Simulation summary

- Mn4AlC2As [P-6m2, hexagonal], non-spin-polarized: HSE03 atomic volume 10 Å^3/atom
- NaLiSnTeO6 [R3]: SevenNet-l3i5 (machine-learned potential) atomic volume 13 Å^3/atom
- Ag4InGaB2S8 [C2, monoclinic]: DFT (r2SCAN) atomic volume 19 Å^3/atom
- K2Na2CuPdS4 [Cm, monoclinic]: DFT (PBEsol) atomic volume 22 Å^3/atom
- Au9CuAg2 [Cmmm], at 4 GPa: PET-OMat-S (machine-learned potential) atomic volume 17 Å^3/atom
- ε-Ti2N [P42/mnm], -3% uniaxial strain along [001]: DFT (r2SCAN) atomic volume 12 Å^3/atom; vs experiment: unstrained Ti2N (P42/mnm): volume 12.37 Å³/atom (diffraction)
- Ni3Si [Fm-3m]: SCAN+rVV10 atomic volume 10 Å^3/atom
- La9Ir2Sn3 [P-3m1, trigonal]: DFT (r2SCAN) atomic volume 33 Å^3/atom
- Zr8OsRu [P-1, triclinic], uniaxial strain ∥ [001]: -1.6%: DFT (PBEsol) atomic volume 20 Å^3/atom
- SrAg2SnS3Se [P1, triclinic], uniaxial strain ∥ [010]: -0.75%: hybrid DFT (HSE06) atomic volume 25 Å^3/atom
- Fe2Ni2OsIr7 [Cmm2, orthorhombic]: hybrid DFT (HSE06) (remark: doubtful) atomic volume 14 Å^3/atom
- CoPtPd2Si5 [P3m1, trigonal], uniaxial strain ∥ [0001]: -1.5%: DFT (PBEsol) atomic volume 15 Å^3/atom
- Ni2AgRu4 [Imm2, orthorhombic]: SevenNet-0 (machine-learned potential) atomic volume 14 Å^3/atom
- Mn7Ge [Fm-3m]: DFT (PBEsol) (remark: doubtful) atomic volume 11 Å^3/atom
- Ba3Ta2CrO9 [P-3m1, trigonal], uniaxial strain ∥ [0001]: -1%: MACE-MPA-0 (machine-learned potential) atomic volume 14 Å^3/atom
- K2Mg2SbBi [P4mm, tetragonal]: hybrid DFT (HSE06) atomic volume 33 Å^3/atom